Simulation summary

We ran rigid-ion Morse (force field) on GeSi3O8 (space group P2/m) (+3% uniaxial strain along [100]) and found that its volume is 8.7 Å³ per atom.
We ran SevenNet-0 (machine-learned potential) on HfZrGe2O8 (space group I-4) (-2.25% biaxial strain in the (001) plane) and found that its volume is 10.4 Å³ per atom.
When CdSeO4 (space group Cmcm) (+1.5% uniaxial strain along [100]) is calculated with SevenNet-l3i5 (machine-learned potential), the volume is 15.3 Å³ per atom.
As measured, NbSe2 (R3m) has a volume of 21.62 Å³/atom (diffraction). When 3R-niobium(IV) selenide is calculated with GFN1-xTB (tight binding), the volume is 17.6 Å³ per atom.
We ran LDA on In2GaAs3 (space group I-4m2) and found that its volume is 25.6 Å³ per atom.
When unstrained Ca2Nb2O7 (Fd-3m) is measured, the volume is 12.56 Å³/atom (diffraction). We ran MACE-MPA-0+D3(BJ) (machine-learned potential) on pyrochlore calcium pyroniobate (+1% biaxial strain in the (110) plane) and found that its volume is 13.5 Å³ per atom.
We ran SevenNet-l3i5 (machine-learned potential) on TiSiC2 (space group P6_3mc) and found that its volume is 11.9 Å³ per atom.
When PbGe2C (space group P3m1) is calculated with LDA, the volume is 18.6 Å³ per atom.
We ran r²SCAN on ordered Ge1.5Si1.5N4 (space group Pm) and found that its volume is 11.4 Å³ per atom.
We ran PET-OMat-S (machine-learned potential) on Sr2AgAuAs2 (space group P-6m2) and found that its volume is 25.5 Å³ per atom.
When CoNi2B3 (space group C2/m) is calculated with r²SCAN, the volume is 7.8 Å³ per atom.
As measured, unstrained Tl2As2SnS6 (P-3) has a volume of 25.17 Å³/atom (diffraction). When erniggliite (Tl2As2SnS6) (+1.2% biaxial strain in the (0001) plane) is calculated with PBE, the volume is 27.4 Å³ per atom.
We ran PET-OMAD-S (machine-learned potential) on ordered MoTiSi1.5Ge0.5 (space group Pm) and found that its volume is 14.9 Å³ per atom.
We ran PET-OMat-S (machine-learned potential) on ordered Mg0.5Zn0.5Se (space group Cm) (+1.2% uniaxial strain along [001]) and found that its volume is 25.4 Å³ per atom.
Measurements on unstrained WO3 (P21/c) find a volume of 13.22 Å³/atom (diffraction). When cubic tungstic oxide (+1.5% biaxial strain in the (001) plane) is calculated with PBEsol, the volume is 14.1 Å³ per atom.
When ordered In0.25Ga0.25Al0.5Sb (space group P-4m2) (+2% uniaxial strain along [110]) is calculated with PET-OMAD-S+D3(BJ) (machine-learned potential), the volume is 29.4 Å³ per atom.
We ran EAM (force field) on WAg (space group Cmmm) and found that its volume is 17.0 Å³ per atom.
Experimentally, unstrained SrTiO3 (I4/mcm) has a volume of 11.84 Å³/atom (diffraction). When tetragonal strontium titanium oxide (+3% uniaxial strain along [001]) is calculated with PBEsol, the volume is 12.0 Å³ per atom.
We ran PBE on PbSrZr2O6 (space group P4/mmm) (at 12 GPa) and found that its volume is 13.6 Å³ per atom.
When B2 CuZr (+2% biaxial strain in the (111) plane) is calculated with PBEsol, the volume is 17.1 Å³ per atom.
We ran PBEsol on PtNi2Al3 (space group Fmm2) and found that its volume is 13.3 Å³ per atom.
When NiCu2Al3 (space group P4/mmm) is calculated with LDA, the volume is 12.0 Å³ per atom.
We ran SevenNet-0+D3(BJ) (machine-learned potential) on ordered Hf0.5Zr0.25Ti0.25S2 (space group P2/m) (-1% biaxial strain in the (001) plane) and found that its volume is 20.4 Å³ per atom.
When BaSc2B2O7 (space group R32) is calculated with LDA, the volume is 17.0 Å³ per atom.
When unstrained C (Fd-3m) is measured, the volume is 5.67 Å³/atom (diffraction). When C (space group Fd-3m) (-3% uniaxial strain along [001]) is calculated with PBE, the volume is 5.6 Å³ per atom.
When GaC (space group P6_3/mmc) is calculated with BLYP, the volume is 13.7 Å³ per atom.
We ran r²SCAN on GePbCSn (space group R3m) and found that its volume is 22.7 Å³ per atom.
When ordered ZnSe0.4Te0.6 (space group Cm) is calculated with PET-OMAD-S (machine-learned potential), the volume is 25.6 Å³ per atom.
We ran PET-OMat-S (machine-learned potential) on ZnGa4 (space group Ccce) and found that its volume is 19.1 Å³ per atom.
We ran PET-MAD-S 1.6 (machine-learned potential) on Zr2Ir (space group I4/mcm) (+1% biaxial strain in the (001) plane) and found that its volume is 20.6 Å³ per atom.
We ran PBE on Hf5NbN6 (space group P-3m1) (+1% biaxial strain in the (0001) plane) and found that its volume is 11.6 Å³ per atom.
We ran RPBE on ordered Cd0.5Hg0.5S0.875Se0.125 (space group Pm) (+1% biaxial strain in the (001) plane) and found that its volume is 27.6 Å³ per atom.